First-principles data

| crystal | space group | case | method | remark | net moment [μB per atom] | experiment |
|---|---|---|---|---|---|---|
| WVSe4 | Cmmm | - | DFT-LDA | - | 0.06 | - |
| NiFe | Cm | +2% biaxial strain in the (001) plane, other dimensions held | GGA-PBE | - | 1.66 | unstrained Fe0.5Ni0.5 (alloy, Fm-3m): saturation moment per atom 1.69 μB (experimental value quoted from Swartzendruber et al.) |
| CsCl-type CoSi | Pm-3m | - | DFT-LDA | - | 0.02 | - |
| Ba₂Fe₄MgSi₄ | Cmcm | - | GGA-PBE | - | 0.46 | - |
| TiYAl2O6 | P4/mmm | on the lattice of LuYAl2O6 | revPBE | - | 0.10 | - |
| AlCo₅RuTa | Pmm2 | - | GGA-PBEsol | - | 0.17 | - |
| CrF₅Tl₂ | Cmcm | - | r²SCAN | - | 0.00 | - |
| Ti2ReMoS8 | P3m1 | - | r²SCAN | doubtful: the run may have ended in a false, metastable or unconverged electronic or spin state | 0.00 | - |